Crystal	Symmetry	Case	Theory	Remark	Result	experimental value
tetragonal ZrTaNb	I4mm, No. 107	-	r²SCAN	-	resistivity times mean free path, ρλ (in the basal plane) 6.375 10⁻¹⁶ Ω m²; resistivity times mean free path, ρλ (along c) 11.31 10⁻¹⁶ Ω m²	-
monoclinic P$_{2}$Se	P2$_{1}$/m, No. 11	-1.5% biaxial strain in the (001) plane	rVV10	-	volume 22.0 Å³/atom	-
monoclinic CdSbO$_{2}$F	P2$_{1}$/m, No. 11	+1% biaxial strain in the (100) plane, other dimensions held	r2SCAN+D3(BJ)	-	computed smallest direct gap 2.566 eV	-
rhombohedral B$_{5}$P$_{3}$AsSb	R3m, No. 160	+3.6% shear strain between [1-100] and [0001]	PBEsol	without LO-TO splitting	top optical phonon 801 cm-1	-
cubic Na$_{8}$SeS$_{3}$	Pm-3m, No. 221	-	PET-MAD-S 1.6+D3(BJ) (machine-learned potential)	-	shear modulus (Hill average) 18.83 GPa; Young's modulus (Hill average) 46.44 GPa; highest zone-centre vibration of the computed cell 257.7 cm⁻¹; energy of mixing from Na2S and Na2Se in the Fm-3m structure 2.789 meV/atom; Poisson's ratio (Hill average) 0.233; longitudinal speed of sound in a polycrystal 5.004 km/s	-
orthorhombic GaAl$_{4}$P$_{5}$	Imm2, No. 44	-	HSE06	-	computed smallest direct gap 2.374 eV	-
Ca2Rh3	Immm	-	HSE06	-	net moment 0.29 μB/atom	-
InGaAlN3	P3m1	-	PBEsol	doubtful	mean electronic relative permittivity 6.681; long-wavelength refractive index (mean over directions) 2.585	-
MoNi2Al	P4/mmm	-	AM05	-	volume 12.1 Å³/atom	-
cubic RhSn$_{2}$	Fm-3m, No. 225	-	HSE06	-	energy of formation -0.54 eV/atom	-
Sc2VPd3	P2/m	-	HSE06	-	computed band gap 0.00 eV	-
triclinic YBrCl$_{2}$	P1, No. 1	-	LDA	-	lowest optical phonon at the zone centre (negative if imaginary) 42.01 cm⁻¹	-
orthorhombic YCuSe$_{2}$	Pnma, No. 62	-	r²SCAN	-	hole mass (harmonic mean over directions) 0.493 m_e	-
monoclinic WO$_{3}$	P2$_{1}$/c, No. 14	+2% uniaxial strain along [010]	PBEsol	doubtful: the cells may differ in a second way, such as a distortion that only some of them made, so their differences needn't come from the stated change	lattice constant a 7.636 Å; lattice constant c 10.74 Å; shortest distance from W to its first shell of neighbours 1.789 Å; longest distance from W to its first shell of neighbours 2.067 Å; mean transverse strain -0.669 %	WO3 (monoclinic, P21/c): a = 7.297, b = 7.528, c = 7.68 Å (powder, P21/n setting, XRD Rietveld refinement, on the paper's own axes)
YNiSi	P4/nmm	-	PET-OMat-S (machine-learned potential)	-	volume 17.7 Å³/atom	-
Ni2In3	P-3m1	-1.6% uniaxial strain along [11-20]	MACE-MPA-0 (machine-learned potential)	-	volume 18.1 Å³/atom	unstrained Ni2In3 (P-3m1): volume 17.65 Å³/atom (diffraction)